Simulation summary

According to PET-OMat-S (machine-learned potential), InBNAs (R3m) (remark: without LO-TO splitting) has a highest Γ-point phonon frequency of 921 cm-1.
At the RPBE level, Sn₂GeSi (P3m1) (at 4.5 GPa) (remark: without LO-TO splitting) shows a highest Γ-point phonon frequency of 349 cm-1.
According to SevenNet-0 (machine-learned potential), Sn₂SSe (P4/mmm) (+1.6% uniaxial strain along [100]) (remark: without LO-TO splitting) has a highest Γ-point phonon frequency of 70 cm-1.
According to PET-OMAD-S (machine-learned potential), TiSn₃S₄Se₄ (Cm) (remark: without LO-TO splitting) has a highest Γ-point phonon frequency of 321 cm-1.
At the GFN1-xTB (tight binding) level, fluorite-type CoSi2 (Fm-3m) (+1% biaxial strain in the (001) plane) (remark: without LO-TO splitting) shows a highest Γ-point phonon frequency of 333 cm-1.
At the PET-OMat-S (machine-learned potential) level, Ta2NbBiO10 (Pm) (remark: without LO-TO splitting) shows a highest Γ-point phonon frequency of 866 cm-1.
At the PET-OMAD-S (machine-learned potential) level, Pt₆GaSb (P4/mmm) (remark: without LO-TO splitting) shows a highest Γ-point phonon frequency of 180 cm-1.
Experiment gives unstrained CdTe (F-43m) a highest zone-centre phonon of 141 cm⁻¹ (Raman scattering). According to PBE+D3(BJ), zinc-blende CdTe (F-43m) (-1.2% biaxial strain in the (001) plane) (remark: without LO-TO splitting) has a highest Γ-point phonon frequency of 150 cm-1.
According to r²SCAN, SbNbO4 (Pnna) (remark: without LO-TO splitting) has a highest Γ-point phonon frequency of 917 cm-1.
According to GGA-PBEsol, TlInI₂ (P4/mmm) (remark: without LO-TO splitting) has a highest Γ-point phonon frequency of 83 cm-1.
At the PET-OMAD-S+D3(BJ) (machine-learned potential) level, CuPt-ordered Ga₂PAs (R3m) (on the lattice of Al2PAs) (remark: without LO-TO splitting) shows a highest Γ-point phonon frequency of 353 cm-1.
At the MACE-MPA-0 (machine-learned potential) level, HfGe₂WO₈ (Cmm2) (remark: without LO-TO splitting) shows a highest Γ-point phonon frequency of 733 cm-1.